{"compound": "YGaN2", "space_group": "P-4m2", "method": "PBEsol", "cell volume per atom [A^3/atom]": 14.4}
{"compound": "InAs", "system": "biaxial ε_∥ = +2.4%, (111) plane", "measured": "unstrained InAs (F-43m): volume = 27.79 Å³/atom (diffraction)", "method": "CHGNet 0.3.0 (machine-learned potential)", "cell volume per atom [A^3/atom]": 30.0}
{"compound": "LiHfZr₂", "space_group": "Pmm2, no. 25", "system": "at p = 1.5 GPa", "method": "PBEsol", "cell volume per atom [A^3/atom]": 20.5}
{"compound": "HfV₃Si₄", "space_group": "Pm, no. 6", "method": "LDA", "cell volume per atom [A^3/atom]": 13.6}
{"compound": "gamma-Co₂SiO₄", "system": "treated as non-magnetic", "measured": "Co2SiO4 (Pnma): volume = 10.62 Å³/atom (diffraction)", "method": "PBE", "cell volume per atom [A^3/atom]": 9.2}
{"compound": "CuPt-ordered In₂PAs", "space_group": "R3m, no. 160", "system": "biaxial ε_∥ = +1%, (0001) plane", "method": "PBE", "cell volume per atom [A^3/atom]": 28.6}
{"compound": "TiMoCN", "space_group": "P3m1", "method": "r²SCAN", "cell volume per atom [A^3/atom]": 10.3}
{"compound": "NbW₂ReSe₈", "space_group": "Pmm2, no. 25", "method": "GFN1-xTB (tight binding)", "remark": "doubtful: it relaxed to a cell whose proportions differ from the given one's by over 8%", "cell volume per atom [A^3/atom]": 18.2}
{"compound": "SnSiO₄", "space_group": "Cmmm, no. 65", "system": "at p = 2 GPa", "method": "PBE", "cell volume per atom [A^3/atom]": 10.1}
{"compound": "NaLi₇O₄", "space_group": "P4̄3m, no. 215", "method": "PBE", "cell volume per atom [A^3/atom]": 9.1}
{"compound": "MnTe", "space_group": "P6₃/mmc, no. 194", "system": "at p = 1 GPa", "measured": "MnTe (P63/mmc) at ambient pressure: volume = 25.08 Å³/atom (diffraction)", "method": "PBEsol", "cell volume per atom [A^3/atom]": 21.0}
{"compound": "GeSiS₂Se₂", "space_group": "C2, no. 5", "system": "ε_[001] = +0.5%, uniaxial", "method": "LDA", "cell volume per atom [A^3/atom]": 23.3}
{"compound": "Ba₂TiSnO₆", "space_group": "Amm2, no. 38", "system": "ε_[001] = +0.8%, uniaxial", "method": "PBEsol", "cell volume per atom [A^3/atom]": 13.6}
{"compound": "Fe₂PtNi", "space_group": "R3m, no. 160", "method": "PBEsol", "cell volume per atom [A^3/atom]": 12.4}
{"compound": "In4As3P", "space_group": "P-43m", "method": "GFN1-xTB (tight binding)", "cell volume per atom [A^3/atom]": 27.7}
{"compound": "C", "space_group": "R3̄m, no. 166", "system": "biaxial ε_∥ = +1.2%, (0001) plane", "measured": "unstrained C (Fd-3m): volume = 5.67 Å³/atom (diffraction)", "method": "rev-vdW-DF2", "cell volume per atom [A^3/atom]": 9.3}
{"compound": "LaMn₂Li₃", "space_group": "P6/mmm, no. 191", "system": "ε_[11̄00] = +2.4%, uniaxial", "method": "PBEsol", "cell volume per atom [A^3/atom]": 19.0}
{"compound": "TiMo4Cr3N8", "space_group": "P3m1", "method": "PBEsol", "cell volume per atom [A^3/atom]": 9.1}
{"compound": "Zn2Ga2Se5", "space_group": "P-3m1", "method": "PBE+D3(BJ)", "cell volume per atom [A^3/atom]": 20.1}
{"compound": "simple cubic As", "measured": "As (R-3m): volume = 21.52 Å³/atom (299 K, diffraction)", "method": "PBE", "cell volume per atom [A^3/atom]": 20.4}
{"compound": "thortveitite-type In₂Si₂O₇", "measured": "volume = 11.89 Å³/atom (300 K, diffraction)", "method": "PBEsol", "cell volume per atom [A^3/atom]": 12.1}
{"compound": "LaBiGa₂O₆", "space_group": "P4/mmm, no. 123", "system": "at p = 3 GPa", "method": "PBE", "cell volume per atom [A^3/atom]": 11.8}
{"compound": "PbSi5N8", "space_group": "Pm", "method": "PBE", "cell volume per atom [A^3/atom]": 11.7}
{"compound": "LaPdFeGe₂", "space_group": "F222, no. 22", "system": "biaxial ε_∥ = -1.6%, (001) plane", "method": "PET-OMat-S (machine-learned potential)", "cell volume per atom [A^3/atom]": 18.8}
{"compound": "SnZnTe₂", "space_group": "Cm, no. 8", "method": "PBE", "cell volume per atom [A^3/atom]": 29.8}
{"compound": "Fe6Co6PtNi", "space_group": "P4mm", "system": "at 8 GPa", "method": "EAM (force field)", "cell volume per atom [A^3/atom]": 11.0}
{"compound": "Ca₂TiSnO₆", "space_group": "P4/mmm, no. 123", "system": "at p = 6 GPa", "method": "PBEsol", "cell volume per atom [A^3/atom]": 11.8}
{"compound": "Ag6CoO4", "space_group": "P63mc", "method": "PBE+U", "cell volume per atom [A^3/atom]": 14.4}
{"compound": "CdZn₄O₅", "space_group": "Cm, no. 8", "system": "biaxial ε_∥ = -1.6%, (001) plane", "method": "MACE-MPA-0 (machine-learned potential)", "cell volume per atom [A^3/atom]": 13.1}
{"compound": "MnAl₃N", "space_group": "P4/mmm, no. 123", "method": "SevenNet-l3i5 (machine-learned potential)", "remark": "doubtful: it relaxed to a cell whose proportions differ from the given one's by over 8%", "cell volume per atom [A^3/atom]": 12.5}
{"compound": "WTiO4", "space_group": "Cmmm", "method": "PBE", "cell volume per atom [A^3/atom]": 11.1}
{"compound": "K2SnBr6", "space_group": "P21/c", "system": "-0.5% biaxial strain in the (001) plane", "method": "r²SCAN", "cell volume per atom [A^3/atom]": 33.5}